Computed values

- Ba$_{5}$In in P4/mmm, tetragonal: PBEsol volume 51.0 Å³ per atom
- Sc$_{3}$VO$_{4}$Br$_{4}$ in Fmm2, orthorhombic, at a pressure of 1.5 GPa: rev-vdW-DF2+U net magnetic moment 0.17 μB per atom
- Ag$_{2}$SnSTe$_{2}$ in Cmc2$_{1}$, orthorhombic: TPSS (remark: doubtful: it includes the strain energy of another functional's geometry) formation energy -0.09 eV per atom
- Rb2LiAlH6 in P-3m1: PET-MAD-S 1.6 (machine-learned potential) volume 14.6 Å³ per atom
- Y$_{2}$ScZrP$_{4}$ in P2/m, monoclinic: WC calculated band gap 0.00 eV
- Ba2ScBiO6 in R-3, +1% biaxial strain in the (0001) plane: HSE06 lowest optical phonon at the zone centre (negative if imaginary) 36.14 cm⁻¹
- Zn2SnSiAs3P in P1: PBEsol formation energy -0.18 eV per atom
- CaPt4Ag in F-43m: PET-MAD-S 1.6 (machine-learned potential) lowest optical phonon at the zone centre (negative if imaginary) 64.23 cm⁻¹
- BaFe2Se4 in I4/m: r2SCAN (remark: not the ground state) density of states within about 0.2 eV of the Fermi level 0.428 states/eV per atom, spin polarisation near the Fermi level 91.88 %, largest spin moment on one atom 2.820 μB [expt.: ordered moment = 2.09 μB (for Fe, at 2 K, by neutron diffraction, on a powder)]
- BaAg2InSn in I-4m2: r2SCAN formation energy -0.35 eV per atom
- Ba2AgO2F in R-3m: PBEsol elastic constant C33 54.83 GPa, elastic constant C44 11.90 GPa, Poisson's ratio (Hill average) 0.383, longitudinal speed of sound in a polycrystal 3.521 km/s, transverse speed of sound in a polycrystal 1.536 km/s, elastic Debye temperature 184.3 K
- Ni$_{3}$Si in Fm$\bar{3}$m, cubic: HISS calculated band gap 0.00 eV [expt.: Ni3Si (Pm-3m): band gap = 0 eV (metallic, no gap)]